Crystal, Symmetry, System, Method, Remark, Result, measured
V6C3N, R3, -, PET-OMAD-S (machine-learned potential), -, cell volume per atom 9.8 A^3/atom, -
RuIrNi3Al5, P4mm, -, PBEsol+DMFT, -, maximum PM-phase persistent d-shell moment 0.079 μB; largest unscreened (instantaneous) d-shell local moment 1.352 μB; quasiparticle mass renormalisation 1.164, -
Mn7CuO8, P4/mmm, -, DFT-PBEsol, not the ground state, magnetization M 1.98 μB/atom, -
CuAs2O6, P-1, -, DFT-HSE06, -, magnetization M 0.11 μB/atom, -
V2Pt2S6TeSe, Cm, -, DFT-r2SCAN, doubtful: it includes the strain energy of another functional's geometry, E_form -0.64 eV/atom, -
C4H12F2CuN20, P4nc, -, r²SCAN+D3(BJ)-ATM, -, E_form -0.13 eV/atom, -
VTiSi4, F222, under biaxial strain of -3% in the (001) plane, DFT-r2SCAN, -, longest V bond length in the first coordination shell 2.649 angstrom; lattice strain perpendicular to the (001) planes 1.015 %, -
K2MgCoH6, P-3m1, at p = 2.5 GPa, PBEsol+DMFT, -, maximum PM-phase persistent d-shell moment 0.288 μB; largest unscreened (instantaneous) d-shell local moment 1.231 μB; quasiparticle mass renormalisation 1.321, -
niobium(IV) oxychloride, C2/m, -, rev-vdW-DF2, -, E_form -2.01 eV/atom, "NbOCl2 (C2): formation enthalpy -185.1 kcal/mol, or -2.007 eV/atom (298 K)"
NaCoRhF6, P312, in the AgCoRhF6 lattice, DFT-PBEsol, -, strong-absorption onset (α = 10 μm⁻¹) 5.259 eV; R(589 nm) 6.245 %; optical constant n at 589 nm 1.634; absorption index k at 589 nm 0.183; optical constant n at 193 nm 1.829; absorption index k at 193 nm 0.905, -
SiGe, P-4m2, "+1.5% biaxial strain in (100), no Poisson relaxation", r²SCAN-L, -, strong-absorption onset (α = 10 μm⁻¹) 1.921 eV; R(589 nm) 46.07 %; optical constant n at 589 nm 5.038; absorption index k at 589 nm 0.955; optical constant n at 193 nm 0.783; absorption index k at 193 nm 2.591, -
CrCo, Pm-3m, -, DFT-PBEsol, doubtful, volumetric mass density 8.322 g/cm3; mean nearest-neighbour (NN) spacing 2.432 angstrom; lattice parameter a 2.808 angstrom; mean distance d_avg of the 8 nearest atoms from the Co site 2.432 angstrom, -
PdIn2F5, P4/mmm, -, DFT-r2SCAN, -, E_form -1.63 eV/atom, -
KNa4I5, Immm, -, PET-OMat-S (machine-learned potential), -, bulk elastic modulus 14 GPa, -
C16H11BrO, P2_1/c, -, HSE06+D3, -, cell volume per atom 10.6 A^3/atom, "volume 10.64 Å³/atom (153 K, diffraction)"
ZrTiTe6, P-1, -, SevenNet-0 (machine-learned potential), doubtful: it includes the strain energy of another functional's geometry, E_form -0.64 eV/atom, -
Co3PtNi2, P2/m, -, EAM (force field), -, cell volume per atom 11.5 A^3/atom, -
Ni5Ag4, I4/m, -, EAM (force field), without LO-TO splitting, maximum zone-center phonon frequency (no LO-TO splitting) 230 cm-1, -
Pd10InHgSe2, I4/mmm, +2% biaxial strain in the (001) plane, DFT-r2SCAN, -, calculated energy band gap 0.00 eV, -
hafnium zirconate, Cmmm, -, DFT-PBEsol, -, relative energy E_rel (reference: I41/a structure) 30.46 meV per atom, -
MnIr4CuGa2, P4/mmm, -, GAM, -, cell volume per atom 13.9 A^3/atom, -
Os4FeGa5, P4/mmm, under biaxial strain of -0.8% in the (110) plane, DFT-PBEsol, -, magnetization M 0.10 μB/atom, -
Ca2ScNbO6, Fm-3m, -, SCAN+rVV10, -, electron band mass 0.60 m_e, -
C10H10Cl2CdN6O2, P-1, under biaxial strain of +1.2% in the (001) plane, HSE06+D3, -, lattice parameter a 3.793 angstrom; unit-cell edge length b 6.562 angstrom; lattice parameter c 14.13 angstrom; volumetric mass density 2.079 g/cm3; mean nearest-neighbour (NN) spacing 1.278 angstrom; shortest bond length from H to its first coordination sphere 1.008 angstrom, -